formula; space group; system; theory; remark; result; lab value
tetragonal Au2La2Y; P4/mbm, #127; -; DFT (r2SCAN); -; "D_calc 8.95 g/cm³; E_compound − E_competing phases 38 meV per atom; E_coh per atom 4.49 eV/atom; DOS at E_F 1.01 per eV per atom"; -
tetragonal Cu2MgSi2; I4/mmm, #139; -; DFT-PBEsol; -; formation energy -0.12 eV/atom; -
trigonal As4GeTe7; P-3m1, #164; -; optB86b-vdW; -; magnetic moment per atom 0.00 μB per atom; -
orthorhombic InSe4Ta2; Imm2, #44; -; r²SCAN+rVV10, from the optical spectrum; -; intraband plasma frequency 2.17 eV; -
tetragonal SiTcY; P4/nmm, #129; -; DFT (r2SCAN); -; formation energy -0.62 eV/atom; -
stannite-type CuGaS4Zn2; -; -; DFT (r2SCAN); -; "high-frequency dielectric constant 6.30; lowest Γ-point optical vibrational wavenumber 87 cm-1; ω_max(Γ) with LO–TO splitting 379 cm-1; mean infrared-active phonon frequency 247 cm-1"; -
tetragonal As2OSr4; I4/mmm, #139; -; r²SCAN+rVV10; -; static k value 30.8; -
orthorhombic CFO3Sc; Pmma, #51; -; hybrid DFT (HSE06); -; static k value 8.5; -
tetragonal Ba2Mg6Y5; I4/mmm, #139; -; DFT-PBEsol; -; calculated band-gap energy 0.00 eV; -
monoclinic Na3O4P; C2, #5; -; r²SCAN+rVV10; -; "D_calc 2.66 g/cm³; E_coh per atom 4.65 eV/atom"; Na3O4P (P-421c): cohesive energy = 3550.7 kJ/mol (enthalpy of atomisation at 298 K)
tetragonal AlKSn; P4/nmm, #129; -; DFT (r2SCAN); -; "D_calc 3.41 g/cm³; E_compound − E_competing phases 19 meV per atom; E_coh per atom 2.80 eV/atom; DOS at E_F 0.19 per eV per atom"; -
B2 AlRh; Pm-3m, #221; -; DFT (r2SCAN); -; V/N 13.2 Å³ per atom; -
cubic Al4Ca3Ir4; I-43m, #217; -; DFT (r2SCAN); -; electrical resistivity of a square nanowire 8 nm wide at 300 K (r2SCAN) 102.9 micro-ohm cm; -
orthorhombic NaO6ScTi2; Pmc2_1, #26; -; HSE06, of the electrons alone, at long wavelengths; -; "double refraction 0.021; index of refraction (n) 2.226"; -
rhombohedral InSbTeZn; R3m, #160; -; r²SCAN+rVV10; without LO-TO splitting; maximum zone-center phonon frequency (no LO-TO splitting) 193 cm-1; -
hexagonal LiSiZn; P-6m2, #187; -; DFT (r2SCAN); -; formation energy -0.16 eV/atom; -
monoclinic In2Sn17; C2, #5; -; r²SCAN+rVV10; -; calculated Kane energy at the minimum direct band gap 0.70 eV; -
Na3Y2SbO4; P-3m1; -; DFT (r2SCAN); -; formation energy -2.48 eV/atom; -
LiGaO2; Pna21; -; G₀W₀@r²SCAN, before the exciton; -; calculated E_g (G0W0, no excitonic correction) 6.20 eV; -
cubic CeGeNi; F-43m, #216; -; DFT (r2SCAN); -; V/N 19.8 Å³ per atom; CeGeNi (Pnma): volume = 18.83 Å³/atom (diffraction)
delta′-NNb; P6_3/mmc, #194; -; DFT (r2SCAN); -; V/N 10.7 Å³ per atom; volume = 10.55 Å³/atom (diffraction)
Tl2Cu2TiS4; P42/mcm; -; DFT (r2SCAN); -; formation energy -0.83 eV/atom; -
monoclinic B2C3Th3; P2/m, #10; -; r²SCAN+rVV10, from the Fermi surface; -; mean plasma frequency 3.53 eV; -
monoclinic P4PdRu; P2_1, #4; -; r²SCAN+rVV10; -; formation energy -0.52 eV/atom; -
cubic H6HfNaRu; F-43m, #216; -; DFT (r2SCAN); -; V/N 8.3 Å³ per atom; -
hexagonal Au2Ca; P6/mmm, #191; -; DFT (r2SCAN); -; "flat-surface solar absorptance 39 %; quasi-static Q_LSPR (−ε_1/ε_2) at 633 nm 0.63; R at 633 nm 50 %; visible light transmittance of a film 10 nm thick 50 %; 633 nm reflectivity contrast between light polarizations 55 points; median-to-maximum ratio of the plasma frequencies along the three principal axes 1"; -
hexagonal CaLiTl; P-6m2, #187; -; DFT (r2SCAN); -; formation energy -0.35 eV/atom; -
AgNbMoO6; Ima2; -; hybrid DFT (HSE06); -; calculated band-gap energy 3.59 eV; -
tetragonal B2Nb2Si; P4/mbm, #127; wavelength: 633, thickness: 10; DFT-PBEsol; -; "colour coordinate b* 2; C* (CIE L*C*h) 2; flat-surface solar absorptance 43 %; visible light transmittance of a film 10 nm thick 21 %; energy width of the hyperbolic regime 0.00 eV; 633 nm reflectivity contrast between light polarizations 3 points"; -
hexagonal N2WZn; P6_3/mmc, #194; -; hybrid DFT (HSE06); -; V/N 9.9 Å³ per atom; -
orthorhombic Ge3Li2Zn; Pna2_1, #33; -; DFT (r2SCAN); only rough, in a semimetal; median-to-maximum ratio of the plasma frequencies along the three principal axes 0.80; -
rhombohedral Al4C5Zr2; R-3m, #166; -; DFT (r2SCAN); -; color coordinate difference a* − b* -9; -